Simulation summary

Mg16 Ni21 O40 (C2/m, monoclinic) by r2SCAN+U → calculated E_gap 1.26 eV
IrBO3 (R-3c) by DD-RSH-CAM with spin-orbit coupling → calculated E_gap 4.14 eV
C7 Mg1 Si7 (P3m1, trigonal) by GGA-PBEsol → calculated E_gap 1.33 eV
C2 N4 Sr1 Zn1 (Ccce, orthorhombic) by HSEsol → calculated E_gap 4.86 eV
Hg3 O12 Pb1 Ti4 (R-3, rhombohedral) by r2SCAN+rVV10 → calculated E_gap 2.09 eV; vs expt.: Hg3 O12 Pb1 Ti4 (cubic A-site-ordered quadruple perovskite, Im-3): band gap 2.12 eV (powder, UV-Vis-NIR absorption)
Bi2 F4 Te1 (R-3m, rhombohedral) by HSE → calculated E_gap 1.89 eV
VSbO4 (C2/c) by r²SCAN → calculated E_gap 2.29 eV
GaSi4As (P212121) by DD-RSH-CAM with spin-orbit coupling → calculated E_gap 1.73 eV
Ba1 Rb2 Sn1 Te4 (P21/c, monoclinic) by HSE → calculated E_gap 1.99 eV
Ga8 In4 Li6 S5 Se12 Zn2 (P-3m1, trigonal) by HSE → calculated E_gap 1.46 eV
GeS (R-3m) by HSE → calculated E_gap 0.41 eV; vs expt.: GeS (Pnma): band gap 1.8 eV (300 K)
Ac1 O3 Sc1 (R-3c, rhombohedral) by r2SCANh → calculated E_gap 5.54 eV
Ca1 In2 Se2 (R-3m, rhombohedral) by r2SCAN+rVV10 → calculated E_gap 0.41 eV
Ga2 In7 Ni9 (P-62m, hexagonal) by r²SCAN → calculated E_gap 0.00 eV
Ba1 F5 N1 W1 (P21, monoclinic) by HSEsol → calculated E_gap 4.29 eV
Ca1 Mg1 N3 Ta1 (Cc, monoclinic) by r2SCANh → calculated E_gap 4.11 eV
Au1 Na1 O2 (C2/m, monoclinic) by HSE → calculated E_gap 2.98 eV
Al4Si3O12 (I4122) by HSE → calculated E_gap 6.71 eV
Be1 Ge4 O9 (P21/m, monoclinic) by HSE → calculated E_gap 4.41 eV
BaSr2Be4Si4B4O21 (Pmn21) by G0W0 with spin-orbit coupling → calculated E_gap 9.47 eV
Sb2OSe2 (C2/m) by HSE → calculated E_gap 1.42 eV
La1 Nb7 O19 (P1, triclinic) by HSE → calculated E_gap 3.84 eV
B6 Ir1 Re1 W1 (Ama2, orthorhombic) by HSE → calculated E_gap 0.00 eV
PbLaGaTiO6 (R3) by r2SCANh → calculated E_gap 3.85 eV
Ge1 Te2 Zn1 (I-42d, tetragonal) by r2SCANh → calculated E_gap 1.01 eV
K8 Sb4 Sn1 (Fd-3m, cubic) by HSE → calculated E_gap 0.83 eV
CdTe (R3m) by G0W0 with spin-orbit coupling → calculated E_gap 1.64 eV; vs expt.: CdTe (sphalerite, F-43m): band gap 1.5 eV (at Γ)
Ru1 S2 (Pbca, orthorhombic) by HSE → calculated E_gap 2.15 eV; vs expt.: Ru1 S2 (Pa-3): band gap 1.3 eV
ordered In0.8Ga0.2P (I-4m2, tetragonal) by HSE → calculated E_gap 1.48 eV; vs expt.: In0.8Ga0.2P (alloy, F-43m): band gap 1.54 eV (single crystal, 300 K, direct, absorption)
F21 H24 N6 Rh1 Zn6 (R-3, rhombohedral) by DD-r2SCANH with spin-orbit coupling → calculated E_gap 7.57 eV
Al2 As4 Sn1 Zn1 (I-4, tetragonal) by HSE06+D3 → calculated E_gap 1.64 eV
NdSBr (P21/c) by GW (G0W0@r2SCAN) (remark: 4f levels left out) → calculated E_gap 4.31 eV